## milotaite (PdSbSe), substitutional phosphorus impurity at the selenium site, 1/8 substitution
DFT (PBEsol) results
a-axis lattice constant: 6.283 Å
average nearest-neighbor distance at the 4-coordinate dopant site: 2.497 Å
change in cell volume per atom: -1.371 %

## Al1 As5 Ga4(100) surface (I-4), 13.5 Å thick film
DFT (PBEsol) results
mean nearest-neighbour distance: 2.483 Å
slab thickness d between the centres of the outermost atoms: 12.38 Å
shortest interatomic distance d_min: 2.442 Å

## Mo1 Te4 W1 (P-6m2), substitutional bismuth impurity at the tungsten site, 1/4 substitution
rev-vdW-DF2 results
a-axis lattice constant: 3.570 Å
cell parameter along the c axis: 14.68 Å
average nearest-neighbor distance at the 6-coordinate dopant site: 3.088 Å
change in cell volume per atom: 6.082 %

## O4 Ti1 Zr1(100) surface (I-4m2), 3.9 Å thick film
HSE06 hybrid DFT results
CBM depth below vacuum: 3.01 eV

## Cd2 S1 Se1 (P3m1), substitutional arsenic impurity at the selenium site (site 1 of 3), 1/9 substitution
DFT-LDA results
remark: doubtful: the moment doesn't fit the electron count, so bands are partly filled on this k-mesh
total spin moment per cell: 0.555 μB
maximum spin magnetic moment on a single atom: 0.242 μB

## CsAg3S2 (C2/m), (100) surface, 14.6 Å film
DFT (PBEsol) results
VBM depth below vacuum: 4.02 eV

## Al2 As6 Ga5 P1 (Cm), substitutional tin impurity at the aluminum site (site 2 of 2), 1/6 substitution
DFT (PBEsol) results
remark: doubtful
total spin moment per cell: 0.178 μB
maximum spin magnetic moment on a single atom: 0.022 μB

## WC-type TaC, neutral tantalum vacancy, Ta-rich case, periodic cell with 36 atoms
DFT-LDA results
ΔEf: 4.75 eV

## Hf2ZrS5Se (P3m1), As substituting for S (site 4 of 5), 1 in 20
PBE+D3(BJ) results
calculated energy of the lowest unoccupied state relative to the highest occupied state: 0.000 eV

## Al1 Ga5 N5 P1 (R3), neutral nitrogen vacancy (site 1 of 3), 24-atom supercell
DFT (PBEsol) results
remark: doubtful
total spin moment per cell: 0.054 μB
maximum spin magnetic moment on a single atom: 0.006 μB

## Al4 Nb1 Ti1(010) surface (Amm2), 3.9 Å thick film
DFT (PBE) results
mean nearest-neighbour distance: 2.694 Å
slab thickness d between the centres of the outermost atoms: 2.272 Å
shortest interatomic distance d_min: 2.592 Å

## C3 Ta2 Zr1 (P-3m1), neutral tantalum vacancy, 24-site supercell, all Δμ = 0 relative to the elemental phases
DFT (PBE) results
remark: doubtful: it includes the strain energy of another functional's geometry
ΔEf: 5.75 eV

## Hf1 O2, (001) thin film, ~8 Å thick, outermost Hf replaced by Ta
DFT-LDA results
VBM depth below vacuum: 3.61 eV

## Cu5 Zr1 (F-43m)
DFT (PBEsol) results
a-axis lattice constant: 6.798 Å
measured: a = 6.87 Å

## Sc3SbTe6, sheet
r2SCAN+rVV10 results
CBM depth below vacuum: 4.99 eV

## AlB2-type VB2 (P6/mmm)
DFT (PBE) results
calculated density: 5.117 g/cm³
mean nearest-neighbour distance: 1.920 Å
mean separation ⟨d⟩ between vanadium and its 12 closest neighbors: 2.299 Å
measured: density = 5.1 g/cm³ (AlB2 type, X-ray density)